DFT results

[DFT-PBE] La2CoRuO6 [P21/c]: min. internuclear distance = 2.013 Å
[DFT-PBE] RuNi₂Si₆ [Immm, orthorhombic]: B_0 = 154 GPa
[PW91] MoSn3S8 [R-3m], Br substituting for S (next to 3 Sn), 6.25% Br (remark: doubtful): near-Fermi-level density of states (DOS, window half-width ≈ 0.4 eV) = 0.341 states/eV per atom
[PBE0@PBE] 4H-SiC (101̄0), H-terminated 10.7 Å slab: ionization potential = 6.0 eV
[MACE-MPA-0 (machine-learned potential)] scheelite-type BaWO₄ (001), 9.7 Å slab: surface energy = 0.4 J/m^2
[PBE+D3(BJ)] Janus PtSSe, ultrathin sheet, 5 layers thick: cleaving energy = 0.8 J/m^2
[DFT-PBEsol] MgCuAl₂ (001) [Cmcm, orthorhombic], 7.1 Å slab: surface energy = 1.6 J/m^2
[DFT-PBE] ordered In₀.₇₅Al₀.₂₅P (010) [Cm, monoclinic], 6.2 Å slab: calculated energy gap = 0.7 eV; vs experimental value: In0.75Al0.25P (alloy, P63mc): band gap = 2.05 eV (nanostructure, 300 K, cathodoluminescence)
[PBE+D3(BJ)] HfSSe [P3m1, trigonal], ultrathin sheet, 1-layer slab: calculated energy gap = 0.7 eV
[PET-MAD-S 1.6 (machine-learned potential)] ordered Cs₀.₅K₀.₅GeI₃ [R3m, rhombohedral]: formation enthalpy = -1.0 eV/atom
[DFT-PBE] TaNbCN [Pmm2, orthorhombic], neutral vacant carbon site (next to 2 Nb and 4 Ta), pure-element reservoirs, 32-atom supercell: formation enthalpy = 1.7 eV
[DFT (r2SCAN)] half-Heusler ScPtSb, gold incorporated on the platinum sublattice, 1 of 8 replaced (remark: doubtful): net μ_spin per cell = 0.249 μ_B, maximum spin magnetic moment on a single atom = 0.012 μ_B